Calculated properties

Formula  Symmetry  System  measured  Method  Electron affinity [eV]
BaCu2SnS4  P3_121  (10-10) slab, outermost layer S, subsurface Sn, S and Cu, from the bulk band edges  BaCu2SnS4 (P3121): electron affinity 3.28 eV (film, UPS and inverse photoemission)  HSE06  3.4
A-site-ordered perovskite YMn3Al4O12  -  (2 1 1) slab, outermost layer O, subsurface YAl (out of YMnAl2), O, O and O, from the bulk band edges  -  HSE06  2.8
Ba2GeSe4  P2_1/m  (1 0 -1) slab, outermost layer Ba, subsurface Se, from the bulk band edges  -  HSE06  2.2
C4H8CuN4O8  C2/c  (1 1 0) slab, outermost layer O, subsurface H, from the bulk band edges  -  r2SCAN+rVV10  5.3
Rb5GeP3  Pnma  (0 0 1) slab, outermost layer Rb, subsurface P, from the bulk band edges  -  r2SCAN+rVV10  1.2
La3Bi5O12  I-43m  (2 1 1) slab, outermost layer La2Bi2O, subsurface O, from the bulk band edges  -  HSE06  1.7
KPb2Br5  I4/mcm  (1 1 2) slab, outermost layer a half layer of Br, subsurface a half layer of K2Pb2, Br, a half layer of Br and Pb, from the bulk band edges  -  HSE06  2.9
FeB2O4  P-1  (0 0 1) slab, outermost layer O, subsurface B, from the bulk band edges  -  HSE06  2.6
MgNb2O6  P4_2/mnm  (1 1 0) slab, outermost layer 2 O, subsurface O, from the bulk band edges  -  HSE06  4.8
C6H2Cl3OTl  C2/c  (2 0 -1) slab, outermost layer HCl (out of TlHOCl), subsurface C, C, Cl (out of HCl), C, C, H (out of HCl), C, C, TlO (out of TlHOCl) and Cl, from the bulk band edges  -  r2SCAN+rVV10  2.8
LaTiSbO6  P312  (2-1-12) slab, outermost layer O, subsurface 2 O, from the bulk band edges  -  HSE06  3.7
CrPuO3  Pnma  (1 0 0) slab, outermost layer 2 O, subsurface Pu, from the bulk band edges  -  r2SCAN  3.0
Y2AlCrO6  P2_1/c  (0 1 0) slab, outermost layer 2 O, subsurface Y, from the bulk band edges  -  r2SCAN+U  2.1
LiGaBr4  P21/c  (13-3) surface, ending in 0.5 Br (out of LiGaBr4) over half a plane of LiGaBr4, LiGaBr3.5 (out of LiGaBr4) and LiGaBr4, from the bulk band edges  -  r2SCAN+rVV10  3.5
YSnF7  P2_1/c  (0 0 1) slab, outermost layer F, subsurface F, F (out of SnF), Sn (out of SnF) and 2 F, from the bulk band edges  -  r2SCAN  5.0
Sr2Cu3O4Br2  I4/mmm  (0 0 1) slab, outermost layer a half layer of Br, subsurface Sr, from the bulk band edges  -  r2SCAN  5.3